Calculated properties

[PBEsol] TaMoC2 (P-6m2): average volume per atom = 10.7 Å³/atom
[SevenNet-l3i5 (machine-learned potential)] NaHF2 (R-3m): average volume per atom = 12.4 Å³/atom; vs experiment: volume = 11.98 Å³/atom (diffraction)
[AM05] vacancy-ordered double perovskite Cs2SnCl6 (Fm-3m), -1% biaxial strain in the (001) plane: average volume per atom = 33.5 Å³/atom; vs experiment: unstrained Cs2SnCl6 (Fm-3m): volume = 30.97 Å³/atom (diffraction)
[PBEsol] TaNb2 (I4/mmm): average volume per atom = 17.6 Å³/atom
[PET-MAD-S 1.6 (machine-learned potential)] SrMg2N2 (P-3m1), ε_[11-20] = +0.8%, uniaxial: average volume per atom = 14.5 Å³/atom
[LDA] RuOsSi2 (P4/mmm): average volume per atom = 12.3 Å³/atom
[PET-OMAD-S (machine-learned potential)] Pb2ZnTe3 (P-3m1): average volume per atom = 29.5 Å³/atom
[PET-OMAD-S (machine-learned potential)] AlB2-type NbB2: average volume per atom = 9.1 Å³/atom
[r2SCAN] wurtzite CdTe, at 1.5 GPa: average volume per atom = 34.1 Å³/atom; vs experiment: CdTe (F-43m) at ambient pressure: volume = 34.01 Å³/atom (diffraction)
[MACE-MPA-0+D3(BJ) (machine-learned potential)] rock salt CaSe (Fm-3m): average volume per atom = 25.6 Å³/atom
[AM05] bcc Cr (remark: doubtful): average volume per atom = 11.0 Å³/atom; vs experiment: volume = 11.99 Å³/atom (diffraction)
[PET-OMat-S (machine-learned potential)] CoPtCuAl3 (P4mm): average volume per atom = 13.2 Å³/atom